Computed values

At the r2SCAN+rVV10 level, Hf2ZrZnN (Cmcm, orthorhombic) shows a density ρ of 10.69 g/cc, a formation energy with respect to competing phases of 4 meV/atom, an E_coh of 6.19 eV/atom and an electronic DOS g(E_F) of 0.68 per eV per atom. At the phonons alone in r2SCAN, at 300 K level, SrLaPt2Sb2 (P-6m2, hexagonal) shows a mean free path of conduction electrons at room temperature with the r2SCAN meta-GGA of 6.7 nm. According to r2SCAN, SrNi2P2 (I4/mmm, tetragonal) has a V/N of 17 A^3/atom. At the r2SCAN+rVV10 level, NaZrSe2 (R-3m, rhombohedral) shows a spin polarization of the current (negative for minority spin) of 0.0 %, an rms group velocity of electrons at the Fermi energy of 5.37 10⁵ m/s, a lowest intraband plasma frequency over all polarization directions of 1.27 eV, a ρλ of 19.3 10⁻¹⁶ Ω m², a ρ_0λ along the optimal transport axis of 13.4 10⁻¹⁶ Ω m² and a ρ_0λ along the worst transport axis of 160.6 10⁻¹⁶ Ω m². According to r2SCAN, rubidium auride (I4_1/amd, tetragonal) has a total magnetic moment per atom of 0.0 Bohr magnetons per atom. According to PBEsol, Li2Hg3PbBi4 (P4/mmm, tetragonal) (wavelength: 633, thickness: 10) has a smallest principal plasma frequency ħω_p of 4.99 eV, a second-largest principal plasma energy ħω_p as a fraction of the largest of 1, a photon-energy span of the optically clear window above the lowest-lying plasmon mode of 0.00 eV, a R(633 nm) of 90 %, a localised surface plasmon Q factor (−ε_1/ε_2) for 633 nm light of 3.14 and a L* value of 95. At the r2SCAN level, BaAg2Bi2 (Cmmm, orthorhombic) shows a density ρ of 8.54 g/cc, a formation energy with respect to competing phases of 61 meV/atom, an E_coh of 2.89 eV/atom and an electronic DOS g(E_F) of 0.41 per eV per atom. According to r2SCAN+rVV10, Ti(SeO3)(SeO4) (P3) has a lowest optic-mode frequency ω_opt,min of 95 cm-1, a max. Gamma-point phonon frequency (incl. LO/TO splitting) of 992 cm-1, a combined spectral width of the hyperbolic regions of 372 cm-1 and a frequency of the softest polar mode of 95 cm-1. According to r2SCAN, MgZr2Tl (P4/mmm) has a density ρ of 7.57 g/cc, an E_coh of 3.81 eV/atom and an electronic DOS g(E_F) of 0.891 per eV per atom. At the r2SCAN level, BaNd2PtO5 (P4/mbm, tetragonal) (remark: without LO-TO splitting) shows an ω_max(Γ) of 717 cm-1. At the r2SCAN level, Ca4Pd7Ge6 (I4/mmm, tetragonal) shows a density ρ of 6.82 g/cc, a formation energy with respect to competing phases of 76 meV/atom, an E_coh of 4.24 eV/atom and an electronic DOS g(E_F) of 0.50 per eV per atom. At the an independent-particle absorption spectrum (r2SCAN+rVV10, shifted to HSE06's gap) level, InGa2Se3 (Cmcm, orthorhombic) shows a birefringence value (Δn) at λ = 589 nm of 0.003, a real part of the complex refractive index at 589 nm of 2.94 and a calculated absorption onset relative to the band gap of 0.20 eV. According to LDA, platinum(II) oxide (P4_2/mmc, tetragonal) (compare: mixture) has a volume in the local-density approximation of 12.35 A^3/atom and a LDA-calculated formation enthalpy ΔH_f at 0 K of -0.485 eV/atom. Measurements on it find a volume of 12.34 Å³/atom (diffraction) and a formation enthalpy of -71.2 kJ/mol (298 K). At the r2SCAN+D4 level, γ-GaSe (R3m) shows a density ρ of 5.01 g/cc and a formation energy with respect to competing phases of -92 meV/atom. In the lab, GaSe (hexagonal, P63/mmc) shows a density of 5.03 g/cm³. According to r2SCAN+rVV10, SrZr2N3 (P-3m1, trigonal) has a density ρ of 6.38 g/cc, a formation energy with respect to competing phases of -11 meV/atom, an E_coh of 6.50 eV/atom and an electronic DOS g(E_F) of 0.22 per eV per atom. At the r2SCAN, of the electrons alone, at long wavelengths level, InGaSe3 (P6_1, hexagonal) shows an optical index n of 2.584 and a birefringence magnitude of 0.015. At the r2SCAN+rVV10 level, PbGeTe2 (R3m, rhombohedral) shows a V/N of 30 A^3/atom. According to r2SCAN+rVV10, PrTiO2N (P2_12_12_1, orthorhombic) has a static dielectric constant ε_0 of 51. According to optB86b-vdW, ZnIn2Se3S (Amm2, orthorhombic) has a V/N of 27 A^3/atom. According to HSE06, CsK4SbTe (P4/mmm) has a calculated smallest direct gap of 1.25 eV. At the r2SCAN level, Sr2GeTeSe3 (Ama2, orthorhombic) shows a density ρ of 4.55 g/cc, a formation energy with respect to competing phases of 34 meV/atom and an E_coh of 3.89 eV/atom. According to r2SCAN, NiP4 (Pc, monoclinic) has a V/N of 16 A^3/atom. At the rev-vdW-DF2 level, Pt2GaAl2 (P-3m1, trigonal) shows a V/N of 16 A^3/atom. According to r2SCAN+rVV10, lead iodide (I4_1/amd, tetragonal) has a density ρ of 5.88 g/cc, a formation energy with respect to competing phases of 57 meV/atom and an E_coh of 2.68 eV/atom. Measurements on PbI2 (P-3m1) find a cohesive energy of 2.019 eV per atom. Measurements on PbI2 (hexagonal, P-3m1) find a density of 6160 kg/m³ (298 K).